Simulation summary

We ran DFT-PBEsol on Lu3 P6 Y1 Zr2 (space group Amm2) (+1.5% biaxial strain parallel to (010), zero out-of-plane strain) (remark: without LO-TO splitting) and found that its highest-frequency Γ mode without LO–TO splitting is 351 cm-1.
We ran DFT (r2SCAN) on Cu2As (space group Fm-3m) and found that its calculated density is 7.387 g cm⁻³, its mean nearest-neighbour distance is 2.452 angstrom, its length of lattice vector a is 5.663 angstrom and its mean distance d$_{avg}$ of the 4 nearest atoms from the Cu site is 2.452 angstrom.
We ran DFT (r2SCAN) on Bi1 O4 P1 (space group Cmcm) and found that its atomic volume is 13.4 A^3/atom. When Bi1 O4 P1 (P21/m) is measured, the volume is 13.44 Å³/atom (diffraction).
We ran DFT (r2SCAN) on Hf1 In1 Zn1 Zr1 (space group P4mm) (at the lattice parameters of HfTiZnIn) (remark: without LO-TO splitting) and found that its highest-frequency Γ mode without LO–TO splitting is 224 cm-1.
When Lu1 Nb2 O8 Y1 (space group Cm) is calculated with DFT-PBEsol, the B$_{0}$ is 150 GPa.
When Mg1 Y2 (space group P4/mmm) is calculated with PET-OMat-S (machine-learned potential), the atomic volume is 29.3 A^3/atom.
We ran DFT-PBEsol on orthorhombic KNbO$_{3}$ (-0.8% biaxial strain parallel to (010)) and found that its theoretical band gap is 1.97 eV.
When Se6 Ta1 Ti1 Zr1 (space group P3m1) (+0.75% biaxial strain parallel to (0001)) is calculated with rVV10 (remark: without LO-TO splitting), the highest-frequency Γ mode without LO–TO splitting is 272 cm-1.
When Al3 Co1 Ge2 Sc3 (space group P-62m) is calculated with SCAN, the electronic density of states near the Fermi level (within about 0.4 eV) is 0.332 states/eV per atom.
When Hg1 Pb6 Se3 Te4 (space group R3m) is calculated with DFT (r2SCAN) (remark: without LO-TO splitting), the highest-frequency Γ mode without LO–TO splitting is 159 cm-1.
We ran DFT-PBEsol on orthorhombic NiGe (-3% strain applied along the [010] axis) and found that its electronic density of states near the Fermi level (within about 0.2 eV) is 0.311 states/eV per atom and its uniaxial stress σ (positive in tension) is -1.992 GPa.
We ran r²SCAN-L on Al1 Ga1 Sc1 (space group P4/nmm) and found that its electronic density of states near the Fermi level (within about 0.2 eV) is 0.661 states/eV per atom.
We ran HSE03 on HfZrC (space group Pmn21) and found that its electronic density of states near the Fermi level (within about 0.2 eV) is 0.505 states/eV per atom.
When O12 Sc6 W1 (space group R-3) is calculated with DFT (LDA), the atomic volume is 10.9 A^3/atom. Experiment gives it a volume of 11.64 Å³/atom (diffraction).
When TiPdSi (space group F-43m) is calculated with DFT (r2SCAN), the atomic volume is 16.7 A^3/atom.
When ordered SnSi$_{1.5}$Ge$_{0.5}$C$_{2}$ (space group R3m) is calculated with DFT-PBEsol, the B$_{0}$ is 138 GPa.
We ran PET-OMAD-S (machine-learned potential) on As5 In7 P2 (space group R3m) and found that its atomic volume is 27.4 A^3/atom.
We ran DFT (LDA) on Ir2CoNi (space group C2/m) (+1.5% uniaxial strain along [100]) and found that its electronic density of states near the Fermi level (within about 0.2 eV) is 1.526 states/eV per atom, its average Fermi velocity is 3.029 10⁵ m/s, its spin polarisation in the vicinity of the Fermi level is -9.69 % and its maximum site-projected spin moment is 1.425 μB.
When cubic spinel Zn2GeO4 (space group Fd-3m) is calculated with DFT (r2SCAN), the highest Γ-point phonon frequency of the simulation cell is 752.9 cm-1.
When Ag2 O4 Pb1 Zn1 (space group I-4) is calculated with DFT (r2SCAN) (remark: without LO-TO splitting), the highest-frequency Γ mode without LO–TO splitting is 549 cm-1.
When Ni4 Ru1 (space group R-3m) is calculated with DFT (r2SCAN), the E$_{form}$ is 0.12 eV/atom.
We ran DFT (r2SCAN) on Nb2 Ru3 Ti1 (space group P4/mmm) and found that its theoretical band gap is 0.00 eV.
When Al1 Cu1 Ta1 (space group P-62m) is calculated with DFT-PBEsol, the atomic volume is 14.6 A^3/atom.
When As1 Ga2 In1 N2 (space group Imm2) (+0.75% biaxial strain parallel to (001)) is calculated with DFT (LDA), the electronic density of states near the Fermi level (within about 0.2 eV) is 0.149 states/eV per atom, the energy difference ΔE with respect to the unstrained lattice is 0.794 meV per atom and the average in-plane stress (tensile positive) is 1.034 GPa.